Calculated properties

With PBE, we obtain for NiPtRu₂ (P4mm) a formation energy of 0.02 eV per atom.

When AlAs (zincblende, F-43m) is measured, the electron affinity is 3.5 eV (298 K). Calculations on AlAs(110) surface (16.1 Å thick layer) with r2SCAN yield an electron affinity of 4.24 eV.

With PBEsol, we obtain for a Bᵢ⁰ center in CNb (I4/mmm) (C-rich chemical potentials, 32 atoms per supercell, biaxial ε_∥ = +1.6% in (001)) a formation energy of 2.48 eV.

With PBE+D3(BJ), we obtain for a Bi_Pb center in CdPbSSe (R3m) (substituted fraction x = 1/7) (remark: doubtful: it includes the strain energy of another functional's geometry) a substitution energy of 0.93 eV.

Calculations on the (001) surface of diamond-cubic Ge (Fd-3m) (7.2 Å film, hydrogen-capped) with PBE yield an electron affinity of 3.60 eV.

Calculations on Hg substituting for Ga in La2GaAlO6 (R-3) (1 in 4) with PBE yield a net spin moment of the cell of 0.999 μB and a largest spin moment on one atom of 0.171 μB.

In the lab, PtTe2 (P-3m1) shows a formation enthalpy of -81 kJ/mol (powder, 298.15 K, calorimetry). Calculations on 1T-PtTe₂ with PBE (remark: doubtful: it includes the strain energy of another functional's geometry) yield a formation energy of -0.37 eV per atom.

Calculations on Sn2GeC3Si4 (Cm) with r2SCAN (remark: doubtful: the cell and its end members may not have kept one structure) yield an energy of mixing from SnGe2Si2 and SnC2Si2 in the Cm structure of -109.0 meV/atom.

Calculations on C₂SiTa (P6₃mc) with LDA yield a density of states within about 0.4 eV of the Fermi level of 0.362 states/eV per atom.

With PBEsol, we obtain for ordered Ba₀.₅Sr₀.₅HfO₃ (Fm3̄m) a volume of 14.2 Å³ per atom.

Calculations on the (010) surface of InAlB2Sb4 (Cm) (4.0 Å film) with PBE+D3(BJ) yield an electron affinity of 4.05 eV.

In experiments on Bi2Se2Te (alloy, R-3m), the band gap is 0.25 eV (ARPES at 10-80 K). Calculations on skippenite (Bi₂Se₂Te) (R3̄m) with HSE06@PBE yield a calculated smallest direct gap of 0.956 eV.

With r2SCANh, we obtain for ZrTi3Pd4Sn4 (P-43m) a calculated band gap of 0.96 eV.

Calculations on HfO₄Si(010) surface (Cmmm) (9.8 Å thick layer) with HSE06@PBE yield a calculated smallest direct gap of 3.090 eV.

With PBEsol, we obtain for PdPtSi₂(010) surface (Pmc2₁) (6.0 Å thick layer) a mean distance to the nearest neighbour of 2.372 Å, a distance between the film's outermost nuclei of 4.698 Å and a shortest distance between two atoms of 2.341 Å.

With optB86b-vdW, we obtain for AsLiSe₂(110) surface (C2/m) (10.9 Å thick layer) an ionization energy of 5.21 eV.